First-principles data

crystal	space group	case	theory	remark	volume per atom [A^3/atom]	measured
tetragonal GeSb2Te4	I-4m2, tetragonal	-	DFT-PBE	-	32	-
orthorhombic MoTiW2Se8	Pmm2, orthorhombic	-	GFN1-xTB (tight binding)	doubtful: it relaxed to a cell whose proportions differ from the given one's by over 8%	19	-
orthorhombic NiFeMnO4	Imma, orthorhombic	-	CHGNet 0.3.0 (machine-learned potential)	-	11	-
orthorhombic TiHfPb2O6	Pmm2, orthorhombic	-	SevenNet-0 (machine-learned potential)	-	14	-
InGa5PAs5	Cm	+3% biaxial strain in the (010) plane	PBE+D3(BJ)	-	25	-
6H-SiC	P63mc, hexagonal	P63mc symmetry prior to optimization	GFN1-xTB (tight binding)	-	11	volume 10.36 Å³/atom (6-layer polytype, diffraction)
orthorhombic SnOsO	Pmn21, orthorhombic	-	DFT-PBEsol	-	16	-
hexagonal Zn2MgO3	P63mc, hexagonal	-	rigid-ion Morse (force field)	-	12	-
trigonal AlGaAs2	P-3m1, trigonal	-	optB88-vdW	-	20	-
monoclinic TaTi2HfN4	P2/m, monoclinic	-	PET-OMat-S (machine-learned potential)	-	10	-
TaZrN2	P3m1	at 4.5 GPa	DFT-PBE	-	14	-
CsCl-type CsI	Pm-3m	-	DFT-r2SCAN	-	49	volume 47.62 Å³/atom (diffraction)
tetragonal MnMoB2	I41md, tetragonal	-	MACE-MPA-0 (machine-learned potential)	-	9	-
cubic SnZrSrPbO6	F-43m, cubic	-	SevenNet-0 (machine-learned potential)	-	14	-
tetragonal MoHfS5	I4mm, tetragonal	at 3 gigapascals	DFT-PBE	-	33	-
tetragonal Hf2PbBaO6	P4/mmm, tetragonal	-1.6% equibiaxial strain in (001)	DFT-PBEsol	-	14	-